DFT results

β′-CuZn
functional: HSE06
bulk modulus B: 112 GPa
experimental value: bulk modulus = 116.2 GPa (298 K, adiabatic)

α-calcium
functional: RPBE
magnetization M: 0.00 μ_B/atom

defect chalcopyrite zinc thiogallate
functional: revTPSS
a-axis lattice constant: 5.316 Å
lattice parameter c: 10.406 Å
experimental value: a = 5.274, c = 10.44 Å (defect chalcopyrite, 298 K, structure assignment uncertain)

cubic perovskite potassium manganese fluoride in Pm-3m
functional: vdW-DF-cx
site-resolved spin magnetic moment of Mn: 4.11 μB
experimental value: ordered moment = 5.1 μB (perovskite, for Mn, neutron diffraction)

monoclinic Na2CdGe2Se6 in Cc
functional: PBEsol
a-axis lattice constant: 7.581 Å
cell parameter along the b axis: 13.224 Å
lattice parameter c: 12.091 Å
beta: 98.81 °

aluminum arsenide (AlAs)
functional: PBE
total (electronic + ionic) dielectric constant: 11.6
experimental value: static permittivity = 10.1 (zincblende, 298 K)

orthorhombic chromium hexacarbonyl (CrC6O6) in Pnma
functional: PBE
formation energy from the elements: -0.77 eV atom⁻¹

CuFeS2 in I-42d
functional: rVV10
site-resolved spin magnetic moment of Fe: 2.89 μB
experimental value: ordered moment = 3.23 μB (chalcopyrite, tetragonal, for Fe, 300 K, powder neutron diffraction)

bixbyite-type thulium(III) sulfide
functional: HSE06+D3
average volume per atom: 23.5 Å^3/atom
experimental value: volume = 24.35 Å³/atom (diffraction)

wurtzite ZnO in P63mc
functional: LAK
remark: without LO-TO splitting
highest-frequency Γ mode without LO–TO splitting: 537 1/cm
experimental value: highest zone-centre phonon = 552 cm⁻¹ (the silent B1 mode, at 10 K, by inelastic neutron scattering, on a single crystal)

cubic zinc cobaltite (ZnCo2O4) in Fd-3m
functional: r²SCAN0
formation energy from the elements: -1.66 eV atom⁻¹

Mn2O3 in Pbca
functional: HSEsol
theoretical minimum direct band gap: 2.23 eV
experimental value: Mn2O3 (ζ, perovskite, P-1): band gap = 0.45 eV (direct)